Computed values

compound & symmetry & case & measured & method & remark & formation energy per atom [eV per atom] \\
\hline
beta-Si$_{3}$N$_{4}$ & P6$_{3}$/m, #176 & starting from the P63/m structure & formation enthalpy -828 kJ/mol, or -1.226 eV/atom (powder, 298.15 K, fluorine combustion calorimetry) & PBE+D3 & doubtful: it includes the strain energy of another functional's geometry & -1.1 \\
ordered Sb$_{2}$Se$_{1.5}$Te$_{1.5}$ & P$\bar{1}$, #2 & - & - & PBE+D3(BJ) & doubtful: it relaxed to a cell whose proportions differ from the given one's by over 8% & -0.2 \\
ordered Sn$_{0.5}$Si$_{0.5}$O$_{2}$ & C222$_{1}$, #20 & - & - & MACE-MPA-0 (machine-learned potential) & - & -2.2 \\
gallium aluminum nitride GaAl$_{2}$N$_{3}$ & Cm, #8 & Cm configuration, 44% heteroatomic pairs & - & r2SCAN meta-GGA & doubtful: it includes the strain energy of another functional's geometry & -1.3 \\